The (01-12) facet of Ag6MnCl12 in R-3 was studied in r2SCAN+rVV10, where its vacuum work function equals 6.74 eV.
The (021) facet of Ca2NiPd2 in Cmce (no spin) was studied in r²SCAN, where its vacuum work function equals 2.39 eV.
Within r²SCAN, the (010) facet of Mg2Ni2Ga in C2/c (no spin) is found to have a vacuum work function of 4.09 eV.
Within r²SCAN, the (110) facet of Hf2CuGe2 in P4/mbm is found to have a vacuum work function of 4.03 eV.
Within r²SCAN, the (21-30) facet of D019 Fe3Sn in P63/mmc is found to have a vacuum work function of 4.27 eV.
The (10-14) facet of Y3Cu2Al7 in R-3m was studied in r²SCAN, where its vacuum work function equals 3.43 eV.
The (101) facet of Sc5AsTe5 in C2/m was studied in r²SCAN, where its vacuum work function equals 3.83 eV.
The (110) surface of CsCl-type MnHg in Pm-3m was studied in r²SCAN, where its vacuum work function equals 4.32 eV.
Within r2SCAN+rVV10, the (001) surface of InAs2Se6 in C2/c is found to have a vacuum work function of 5.53 eV.
Within r²SCAN, the (331) facet of Sc2InAl in Fm-3m is found to have a vacuum work function of 3.86 eV.
Within r2SCAN+rVV10, the (101) facet of HfMoGe in Pnma is found to have a vacuum work function of 3.92 eV.
The (150) facet of LaMnSi2 in Cmcm was studied in r²SCAN, where its vacuum work function equals 3.62 eV.
The (100) facet of ZnSiBi2 in I-42d was studied in r2SCAN+rVV10, where its vacuum work function equals 4.36 eV.
The (103) facet of Sc3RuSi3 in Pnma was studied in r²SCAN, where its vacuum work function equals 3.80 eV.
The (010) surface of HfAsTe in Immm was studied in r2SCAN+rVV10, where its vacuum work function equals 4.92 eV.
The (311) facet of Cu in Fm-3m was studied in r²SCAN, where its vacuum work function equals 4.47 eV. In the lab, it shows a work function of 4.42 eV ((311) face).
The (120) facet of BaW2O6 in Cmcm was studied in r²SCAN, where its vacuum work function equals 2.81 eV.
Within r²SCAN, the (21-30) facet of WAl5 in P6322 is found to have a vacuum work function of 4.20 eV.
Within r²SCAN, the (101) facet of PrZn2Ga2 in I4/mmm is found to have a vacuum work function of 3.24 eV.
Within r²SCAN, the (100) facet of Sc5Si2Sb2 in Cmce is found to have a vacuum work function of 4.44 eV.
The (10-11) facet of BaIn2Ge2 in P-3m1 was studied in r2SCAN+rVV10, where its vacuum work function equals 3.38 eV.
Within r²SCAN, the (11-22) facet of hcp Ti is found to have a vacuum work function of 3.68 eV. In the lab, Ti (P63/mmc) shows a work function of 4.3 eV.
The (121) surface of V2B in I4/m was studied in r²SCAN, where its vacuum work function equals 4.45 eV.
The (10-10) facet of LaCo2Ga9 in P6/mmm (no spin) was studied in r²SCAN, where its vacuum work function equals 3.52 eV.